Simulation summary

* Ge2Si3 [R-3m]: GFN1-xTB (tight binding) atomic volume 22.8 Å³/atom
* fcc copper: r²SCAN atomic volume 11.5 Å³/atom; vs observed: volume 11.79 Å³/atom (293 K, diffraction)
* SrPbHf2O6 [P4/mmm]: SevenNet-0+D3(BJ) (machine-learned potential) atomic volume 14.0 Å³/atom
* Na3AgS2 [Ibam], +1% biaxial strain in the (001) plane: SevenNet-l3i5 (machine-learned potential) atomic volume 24.0 Å³/atom; vs observed: unstrained Na3AgS2 (Ibam): volume 23.06 Å³/atom (diffraction)
* Cd2SSe [P4/mmm]: PET-OMAD-S (machine-learned potential) atomic volume 21.1 Å³/atom
* full-Heusler TaFe2Al [Fm-3m]: r2SCAN+rVV10 atomic volume 12.5 Å³/atom
* Hg4Zn4S3Te5 [P3m1], +2.4% uniaxial strain along [1-100]: PET-MAD-S 1.6+D3(BJ) (machine-learned potential) atomic volume 28.0 Å³/atom
* RbMg4LaAs4 [P2/m]: PBEsol atomic volume 25.2 Å³/atom
* Ruddlesden–Popper Sr3Co2O5Cl2, -2% biaxial strain in the (001) plane: MACE-MPA-0 (machine-learned potential) (remark: doubtful: it relaxed to a cell whose proportions differ from the given one's by over 8%) atomic volume 17.2 Å³/atom; vs observed: unstrained Sr3Co2O5Cl2 (I4/mmm): volume 15.33 Å³/atom (diffraction)
* LaRhGe3 [I4mm], +2.4% biaxial strain in the (110) plane: MACE-MPA-0 (machine-learned potential) atomic volume 20.8 Å³/atom
* HfMoN2 [P-6m2], at 3 GPa: LAK atomic volume 11.1 Å³/atom
* Ru4GeSi3 [R3], +1.2% biaxial strain in the (11-20) plane: PBEsol atomic volume 13.4 Å³/atom
* half-Heusler NiFeSb: PET-OMat-S (machine-learned potential) (remark: not the ground state) atomic volume 16.8 Å³/atom
* Ga2AlP3 [P-3m1]: PET-OMat-S (machine-learned potential) atomic volume 16.9 Å³/atom
* Li2TaNbN4 [C2/m]: MACE-MPA-0 (machine-learned potential) atomic volume 10.7 Å³/atom
* Hg3SSeTe [P3m1], -0.8% biaxial strain in the (0001) plane: Stillinger-Weber (force field) atomic volume 28.5 Å³/atom
* GdIrGe [Pnma]: PBE+U atomic volume 19.4 Å³/atom
* MgTe3 [P-421m]: PBE atomic volume 35.7 Å³/atom
* TaNbC2 [P3m1]: r²SCAN atomic volume 11.2 Å³/atom
* Sr2HfTiO6 [Amm2], +3% biaxial strain in the (001) plane: PBEsol atomic volume 13.5 Å³/atom
* ScZnInO4 [R3m]: PBE atomic volume 13.1 Å³/atom
* Pb2SSe [P4/nmm], -0.75% biaxial strain in the (001) plane: PBEsol atomic volume 26.7 Å³/atom
* Al5NP2As2 [R3m]: PBE atomic volume 19.7 Å³/atom
* HfSnNO [R3m]: MACE-MPA-0 (machine-learned potential) atomic volume 18.5 Å³/atom